DFT results

Compound; Space group; System; experiment; Method; Remark; Cell volume per atom [Å³ per atom]
CdHgZnSe₃; Cc; -; -; MACE-MPA-0 (machine-learned potential); -; 28.1
Sc₂HfZn; P4/mmm; -; -; DFT-r2SCAN; -; 20.9
Ta₅W; P4/mmm; -; -; SevenNet-l3i5 (machine-learned potential); -; 17.9
Sr2CuO4; I4/mmm; at 4 GPa; -; PET-MAD-S 1.6 (machine-learned potential); -; 12.6
chalcopyrite zinc germanium arsenide; -; +2.4% (001) biaxial strain; unstrained ZnGeAs2 (I-42d): volume 22.40 Å³/atom (diffraction); Hartree-Fock; -; 24.7
Ca₂LaNbO₆; R3; -1% (0001) biaxial strain; -; DFT (LDA); -; 13.6
MgCdHg2Se4; Pm; -; -; DFT-r2SCAN; -; 28.5
LiZnAsO4; I-4; -; -; DFT-HSE06; -; 13.0
ordered Mg₀.₂Zn₀.₈Se₀.₄Te₀.₆; R3m; +2% strain applied along the [11̄00] axis; -; HSE12; -; 27.6
ordered Mg₀.₂₅Cd₀.₂₅Zn₀.₅O; Amm2; -; -; DFT (LDA); -; 13.1
Ba₂IrZnO₆; Fm3̄m; -; -; MS-B86bl; not the ground state; 13.6
zinc blende magnesium telluride; -; -; MgTe (P63mc): volume 33.00 Å³/atom (diffraction); DFT-PBEsol; -; 33.4